Computed values

intermetallic BaSr3ZnAu (Pmm2) by DFT (PBEsol) -> bulk modulus K 22 GPa
Fe3GaPb2 (P6/mmm) by DFT (PBEsol) -> bulk modulus K 107 GPa
Bi2Zn2SrBa3Sb2 (Pm) by PET-OMat-S (machine-learned potential) -> bulk modulus K 29 GPa
CdCaOS (P6_3mc) by SG4 -> bulk modulus K 70 GPa
MgGeN2 (P3m1) by DFT (PBEsol) -> bulk modulus K 138 GPa
tin germanide Sn3Ge11 (R3m) by DFT (PBEsol) -> bulk modulus K 59 GPa
ordered Ta0.2Nb0.8 (R-3m) by HSE06 hybrid DFT -> bulk modulus K 185 GPa
intermetallic ScPt2Ga (I4/mmm) by DFT (PBEsol) -> bulk modulus K 180 GPa
Lu2TeSeH2 (P-6m2), 1/1 SL by PET-OMat-S (machine-learned potential) -> bulk modulus K 71 GPa
Zn3Hg2S2Se3 (R3m) by Stillinger-Weber (force field) -> bulk modulus K 68 GPa
Al3In4P6As (Cm) by DFT (PBEsol) -> bulk modulus K 73 GPa
intermetallic AgNi3Al4 (Cmmm) by DFT (PBEsol) -> bulk modulus K 155 GPa
CsTaF3 (Pm-3m) by SevenNet-l3i5 (machine-learned potential) -> bulk modulus K 75 GPa
Cd2Be3STe4 (Cm) by DFT (PBEsol) -> bulk modulus K 54 GPa
titanium niobium aluminum carbide TiNbAlC (P6_3mc) by PET-OMAD-S (machine-learned potential) -> bulk modulus K 147 GPa; vs experiment: TiNbAlC (alloy, P63/mmc): bulk modulus 183 GPa (synchrotron XRD in diamond anvil cell)
ScLuCCl2 (P2/m) by HSE06+D3(BJ) -> bulk modulus K 53 GPa